Computed values

PBE run on BInN2 (P-4m2, no. 115) finished: formation energy per atom = 0.1 eV per atom
PBEsol run on SrAlGeH (P3m1) finished: elastic Debye temperature θ_D = 393.3 K
PW91 run on Cu3Pt (Pm-3m, no. 221), under 9 GPa pressure finished: calculated E_g = 0.0 eV [experimental value: Cu3Pt (ordered L1_2, Pm-3m) at ambient pressure: band gap 0 eV (metallic, no gap)]
PBEsol run on L12 InPt3 (Pm-3m, no. 221) (remark: without LO-TO splitting) finished: highest phonon wavenumber at q = 0 (without LO–TO splitting) = 187 cm^-1
PBEsol run on C2PtRb2 (P-3m1, no. 164) finished: C33 = 326.8 GPa, C44 = 5.33 GPa, Poisson's ratio (Hill) = 0.307
PBEsol run on CdHgTe2 (P3m1) finished: V/N = 35 Å^3/atom
MS2 run on zinc-blende GaP (F-43m) finished: V/N = 21 Å^3/atom [experimental value: volume 20.24 Å³/atom (diffraction)]
PBEsol run on CoO2Pt (R-3m, no. 166) finished: formation energy per atom = -0.9 eV per atom
PET-MAD-S 1.6 (machine-learned potential) run on AlBNP (P3m1), +0.8% biaxial strain in the (0001) plane finished: ΔE vs. the undeformed cell = 1.867 meV/atom, average in-plane stress (tensile positive) = 3.217 GPa
r²SCAN run on ordered Sc0.5In0.5N (I-42d, no. 122) finished: V/N = 15 Å^3/atom
WC run on ordered Ga0.5Al0.5P (P-4m2, no. 115), biaxial ε_∥ = -2%, (001) plane finished: reciprocal of the direction-averaged inverse hole effective mass = 0.270 m_e, ΔE vs. the undeformed cell = 7.032 meV/atom, average in-plane stress (tensile positive) = -2.805 GPa
PET-OMat-S (machine-learned potential) run on Ti3CdN (Pm-3m) finished: polycrystalline P-wave velocity = 6.268 km/s, polycrystalline transverse sound velocity = 3.364 km/s, elastic Debye temperature θ_D = 456.7 K
PBE run on B2 AuY (Pm-3m, no. 221) finished: DOS within ~0.2 eV of E_F = 0.589 states/eV per atom, average v_F = 6.124 10⁵ m/s
PBEsol run on InP3 (R-3m, no. 166) finished: V/N = 20 Å^3/atom [experimental value: volume 19.79 Å³/atom (diffraction)]
GW (G0W0 from PBE) run on anatase TiO2 (I41/amd), at 5 GPa finished: calculated minimum direct band gap = 3.994 eV [experimental value: TiO2 (anatase, I41/amd) at ambient pressure: smallest direct gap 3.5 eV]
SCAN run on wurtzite CdS, under 1 GPa pressure finished: calculated minimum direct band gap = 1.609 eV [experimental value: CdS (wurtzite, P63mc) at ambient pressure: band gap 2.42 eV (at Γ)]
optB86b-vdW run on Au5Ag (R32) finished: calculated E_g = 0.0 eV
PET-OMAD-S (machine-learned potential) run on CrW3 (Fm-3m) finished: compression modulus = 280 GPa
PBEsol run on Ti2C (R-3m) finished: V/N = 13 Å^3/atom
r²SCAN run on BV2 (P-3m1) finished: frequency of the lowest Γ-point optical mode (negative values denote imaginary frequencies) = 244.9 cm^-1
r²SCAN run on O6PbTa2 (P-31m, no. 162) (remark: doubtful: it includes the strain energy of another functional's geometry) finished: formation energy per atom = -2.8 eV per atom
PET-OMat-S (machine-learned potential) run on CTaV (P3m1, no. 156) (remark: without LO-TO splitting) finished: highest phonon wavenumber at q = 0 (without LO–TO splitting) = 628 cm^-1
LDA run on Ag (Fm-3m, no. 225) finished: compression modulus = 139 GPa [experimental value: bulk modulus 101 GPa (fcc, 298 K)]
PBEsol run on N2TaV (Imm2, no. 44) finished: compression modulus = 355 GPa
MACE-MPA-0 (machine-learned potential) run on zinc-blende AlP (F-43m), +2.4% shear strain between [110] and [001] finished: ΔE vs. the undeformed cell = 2.338 meV/atom, shear stress = 1.506 GPa
PBEsol run on hcp Mg (P63/mmc, no. 194) finished: V/N = 22 Å^3/atom [experimental value: volume 23.24 Å³/atom (diffraction)]
PBE run on hcp Y (P63/mmc) (remark: doubtful) finished: DOS within ~0.2 eV of E_F = 1.985 states/eV per atom
PET-OMAD-S (machine-learned potential) run on Rb6Te2Se (Immm) finished: VRH shear modulus G = 6.51 GPa, Hill Young's modulus E_H = 16.82 GPa, largest normal-mode wavenumber at the simulation cell's Brillouin-zone center = 98.03 cm^-1, formation energy referenced to the Fm-3m phases of Rb2Se and Rb2Te = 4.421 meV/atom, Poisson's ratio (Hill) = 0.291, polycrystalline P-wave velocity = 2.583 km/s
PBEsol run on α-ClCs (remark: without LO-TO splitting) finished: highest phonon wavenumber at q = 0 (without LO–TO splitting) = 94 cm^-1 [experimental value: ClCs (Pm-3m): highest zone-centre phonon 101 cm⁻¹ (film, far-infrared transmission)]
PET-MAD-S 1.6 (machine-learned potential) run on alpha-BeO4S, biaxial ε_∥ = -1.2%, (001) plane finished: ΔE vs. the undeformed cell = 0.516 meV/atom, average in-plane stress (tensile positive) = -0.599 GPa
PW91+SOC run on Al3P2Sb (I-4m2, no. 119), keeping the Ga3P2Sb lattice (remark: doubtful) finished: CBM effective mass = 0.33 m_e
optB86b-vdW run on AlCo (Pm-3m, no. 221), keeping the IrAl lattice (remark: without LO-TO splitting) finished: highest phonon wavenumber at q = 0 (without LO–TO splitting) = 230 cm^-1